DFT results

TaNbMo8 intermetallic (Cmmm), under biaxial strain of +2% in the (001) plane
functional: MACE-MPA-0 (machine-learned potential)
average volume per atom: 16 Å³ per atom

cesium palladium selenide (Cs2Pd3Se4) (Fmmm)
functional: rev-vdW-DF2
minimum optical phonon frequency ω_min at the Γ point (imaginary modes negative): 51.62 cm⁻¹

Pb4SnS3Se2 (Imm2), -2% biaxial strain in the (100) plane
functional: r2SCAN
strain energy per atom: 7.333 meV/atom
direction-averaged in-plane stress σip (positive for tension): -2.215 GPa

alpha-yttrium dicarbide
functional: rSCAN
average volume per atom: 14 Å³ per atom
expt.: volume = 13.95 Å³/atom (diffraction)

AlScNAs (R3m)
functional: HSE06
average volume per atom: 18 Å³ per atom

magnesium zinc oxide (Mg4ZnO5) (R-3m)
functional: r2SCAN
average volume per atom: 9 Å³ per atom

Bi2Te3-type indium sesquitelluride (R-3m), +4.5% [11-20] uniaxial strain
functional: optB88-vdW
remark: without LO-TO splitting
ω_max(Γ): 134 cm⁻¹

titanium niobium carbide (TiNbC2) (R3m)
functional: r2SCAN
remark: without LO-TO splitting
ω_max(Γ): 711 cm⁻¹

MoIr5Al4 intermetallic (P4/mmm)
functional: PBEsol
formation energy from the elements: -0.8 eV atom⁻¹

cesium sodium oxide (CsNaO) (P4/nmm)
functional: AM05
average electron effective mass: 0.35 m0

tantalum hafnium molybdenum phosphide (TaHfMo2P4) (Pmm2)
functional: HSE06
bulk modulus K: 207 GPa

Ge3SeTe2 (P3m1), (0001)-plane biaxial strain: +2.4%, cell clamped out of plane
functional: HSE06
remark: without LO-TO splitting
ω_max(Γ): 185 cm⁻¹